Calculated properties

Ag2CrO4 (Pnma) by r2SCAN → lattice constant a 10.002 Å, b lattice parameter 6.940 Å, unit cell dimension c 5.505 Å [measured: a = 10.063, b = 7.029, c = 5.54 Å (on the paper's own axes)]
marokite (CaMn2O4) by LDA → average volume per atom 10 Å³ per atom [measured: volume 10.89 Å³/atom (293 K, diffraction)]
ilmenite-type MnTiO3, on the r2SCAN+U structure by mTASK → calculated band gap 2.9 eV
Ca2MgSi2O7 (P-42_1m) by BLYP → shear modulus (isotropic average) 28.0 GPa, E (polycrystalline average) 75.4 GPa, polycrystalline Poisson's ratio ν 0.345, c11 128 GPa, c12 88.6 GPa, c13 40.5 GPa [measured: C11 175 GPa (295 K, piezoelectric resonance), C13 66 GPa (295 K, piezoelectric resonance)]
L12 ScAl3 by HSEsol → enthalpy of formation -0.5 eV per atom [measured: formation enthalpy -174 kJ/mol (L12 ordered cubic, 300 K)]
CsLaP4O12 (P21) by revPBE+D3 → enthalpy of formation -2.4 eV per atom
half-Heusler ZrNiSn by r2SCAN0 → bulk modulus B_0 141 GPa
TbB2 (P6/mmm) by SCAN → average volume per atom 12 Å³ per atom [measured: volume 12.20 Å³/atom (diffraction)]
KAsSe2 (Cc), on the r2SCAN+rVV10 structure by QSGW with the vertex → calculated band gap 3.0 eV
rock-salt RbF (Fm-3m) by PBE+D3 (remark: of the electrons alone, at long wavelengths) → index of refraction 1.45, birefringence 0.000 [measured: refractive index 1.398 (at 589 nm)]
livingstonite HgSb4S8 by r2SCAN → lattice constant a 22.089 Å, b lattice parameter 4.039 Å, unit cell dimension c 30.504 Å, lattice parameter β 103.86 degrees
rock-salt CaSe by LDA → zone-center TO phonon frequency 191 1/cm [measured: zone-centre TO phonon 168 cm⁻¹]
Na3Li(SO4)2·6H2O (R3c) by HSEsol → calculated direct gap E_g^dir 7.19 eV
Heusler Ni2ZrAl by PBE0 → lattice constant a 6.082 Å [measured: a = 6.123 Å (Cu2MnAl type)]
Ga4SnSe7 (Pc) by r2SCAN0 → calculated band gap 3.5 eV [measured: band gap 2.55 eV]
chalcopyrite ZnGeP2 (I-42d) by rev-vdW-DF2 → shear modulus (isotropic average) 49.2 GPa, E (polycrystalline average) 122 GPa, polycrystalline Poisson's ratio ν 0.236, c11 122 GPa, c12 53.5 GPa, c13 54.8 GPa
orthorhombic perovskite ScAlO3 by vdW-DF-cx → calculated direct gap E_g^dir 4.84 eV
Th7Rh3 (P6_3mc) by PET-OMATPES (a learned potential that was trained on r2SCAN), at its own relaxed structure and not DFT's → enthalpy of formation -0.6 eV per atom [measured: formation enthalpy -757.3 kJ/mol (hexagonal, 298 K)]
KAg2SbS4 (I-42m), on the r2SCAN+rVV10 structure by CAM-B3LYP → calculated band gap 4.0 eV
CsOH (Cmc2_1) by vdW-DF-cx → average volume per atom 18 Å³ per atom
B2 YIr (Pm-3m) by HSE06 → enthalpy of formation -0.8 eV per atom [measured: formation enthalpy -132 kJ/mol (powder, direct synthesis calorimetry at 1473 K)]
HfRh (Pm-3m) by r2SCAN0 → average volume per atom 17 Å³ per atom [measured: volume 16.80 Å³/atom (diffraction)]
CaWO4 (I4_1/a) by r2SCAN+D3 → calculated band gap 4.6 eV
Nb2AlC MAX phase (P63/mmc) by optB88-vdW → lattice constant a 3.123 Å, unit cell dimension c 13.899 Å [measured: a = 3.107, c = 13.888 Å (polycrystal, aluminium-poor samples)]
tetragonal GeO2 by rev-vdW-DF2 → lattice constant a 4.448 Å, unit cell dimension c 2.899 Å [measured: a = 4.403, c = 2.866 Å (rutile)]
orthorhombic ZnSiN2 (Pna21), on the r2SCAN structure by LC-ωPBE → calculated band gap 10.4 eV
Heusler Ni2MnSn (Fm-3m) by MS2 → enthalpy of formation -0.3 eV per atom [measured: formation enthalpy -118.8 kJ/mol (298 K, direct reaction calorimetry)]
NbAu2 (P6/mmm) by OFR2 → lattice constant a 4.636 Å, unit cell dimension c 2.733 Å [measured: a = 4.63, c = 2.73 Å (diffraction)]
cattierite (CoS2) by OFR2 → lattice constant a 5.480 Å [measured: a = 5.535 Å]
UB4 (P4/mbm) by vdW-DF2 → average volume per atom 10 Å³ per atom [measured: volume 9.96 Å³/atom (diffraction)]
K2Zn(CN)4 (Fd-3m) by r2SCAN+D3 → lattice constant a 12.433 Å [measured: a = 12.54 Å (spinel)]
C15 LuFe2 by optB88-vdW → enthalpy of formation -0.2 eV per atom